Task: estimate the PBEsol result for ordered W0.5Mo0.5Se3 (P4/mmm).
Answer: V/N 29 A^3/atom

Q: What does r2SCAN give for TaNbSe5 (Cmcm) (at 2 GPa)?
A: The V/N is 38 A^3/atom.

Task: estimate the LDA result for Cu2SeCl2 (Pmmm).
Answer: V/N 21 A^3/atom

Task: estimate the CHGNet 0.3.0 (machine-learned potential) result for MnRh2O4 (Fd-3m) (+2.4% biaxial strain in the (001) plane).
Answer: V/N 12 A^3/atom

Q: What does SevenNet-0 (machine-learned potential) give for Mg5Sn2O7 (C2/m)?
A: The V/N is 13 A^3/atom.

Q: What does r2SCAN give for Ni4SiHf3 (Pm)?
A: The V/N is 15 A^3/atom.

Q: What does RPBE give for TiSiO4 (F-43m)?
A: The V/N is 21 A^3/atom.

Task: estimate the PBEsol result for Sr3Ru2O7 (I4/mmm).
Answer: V/N 13 A^3/atom
Experimentally, Sr3Ru2O7 (I4/mmm) has a volume of 12.96 Å³/atom (diffraction).

Q: What does PBEsol give for NbWGeSi3 (Amm2) (+1.2% isotropic strain within the (100) plane)?
A: The V/N is 15 A^3/atom.

Task: estimate the PET-OMAD-S (machine-learned potential) result for ordered Cu2Sb0.5As0.5 (P4mm) (ε_[100] = +2%, uniaxial).
Answer: V/N 15 A^3/atom

Q: What does r2SCAN give for NiAs-type RhTe?
A: The V/N is 20 A^3/atom.
Experimentally, RhTe (P63/mmc) has a volume of 19.51 Å³/atom (diffraction).

Q: What does PET-OMat-S+D3(BJ) (machine-learned potential) give for In2GaN3 (Cmc21)?
A: The V/N is 14 A^3/atom.

Q: What does MACE-MPA-0 (machine-learned potential) give for BN (F-43m)?
A: The V/N is 6 A^3/atom.
Measurements on it find a volume of 5.91 Å³/atom (diffraction).

Q: What does PET-OMat-S (machine-learned potential) give for AuCuO (Cmme)?
A: The V/N is 15 A^3/atom.

Task: estimate the PBE result for AlB2 (P6/mmm).
Answer: V/N 9 A^3/atom

Q: What does PBEsol give for Li2SbNbO6 (R3)?
A: The V/N is 10 A^3/atom.